crystal & space group & case & method & remark & result & experiment \\
\hline
Mg2SnGeO6 & R3 & +1% uniaxial strain along [11-20] & DFT (PBE) & doubtful & hole mass (harmonic mean over directions) 1.933 m_e & - \\
In$_2$AlPAs$_2$ & Imm2 & - & r2SCAN meta-GGA & - & hole mass (harmonic mean over directions) 0.176 m_e & - \\
HfZrO$_4$ & I4$_1$/a & - & DFT (PBE) & doubtful & hole mass (harmonic mean over directions) 1.583 m_e & - \\
GaAlPSb & Pmm2 & - & DFT-LDA & doubtful: the gap is so narrow that the bands may be inverted & hole mass (harmonic mean over directions) 0.159 m_e & - \\
K$_2$SeBr$_6$ & Fm-3m & uniaxial strain ε = -1% along [110] & rSCAN & doubtful & hole mass (harmonic mean over directions) 1.047 m_e & - \\
TiSiC$_2$ & R3m & (0001) biaxial strain, ε = -1% & optB88-vdW & - & hole mass (harmonic mean over directions) 1.424 m_e; energy relative to the unstrained cell 2.910 meV/atom; mean in-plane stress, positive in tension -3.945 GPa & - \\
ScGaGeSiO$_7$ & P1 & - & r2SCAN+D3(BJ)-ATM & - & hole mass (harmonic mean over directions) 2.990 m_e & - \\
KNaZn$_2$F$_6$ & Fm-3m & uniaxial strain ε = -3% along [001] & DFT (PBE) & - & hole mass (harmonic mean over directions) 1.110 m_e; energy relative to the unstrained cell 4.608 meV/atom; uniaxial stress, positive in tension -3.451 GPa & - \\
MgLaYO$_4$ & I4mm & - & LDA (VWN) & - & hole mass (harmonic mean over directions) 1.432 m_e & - \\
Li2TaNbO6 & R-3 & -1% uniaxial strain along [1-100] & DFT (PBEsol) & doubtful & hole mass (harmonic mean over directions) 1.737 m_e & - \\
Sc3InN4 & R-3m & - & DFT (PBEsol) & - & hole mass (harmonic mean over directions) 0.393 m_e & - \\
WS$_2$ & P6$_3$/mmc & - & GFN1-xTB (tight binding) & - & hole mass (harmonic mean over directions) 0.640 m_e; shear modulus (Hill average) 36.84 GPa; Young's modulus (Hill average) 92.55 GPa; elastic constant C11 204.8 GPa; elastic constant C12 40.00 GPa & WS2 (P63/mmc): Young's modulus 302.4 GPa (monolayer); WS2 (single layer, P63/mmc): hole mass 0.39 m_e (monolayer, film, 300 K, parabolic fit of ARPES bands) \\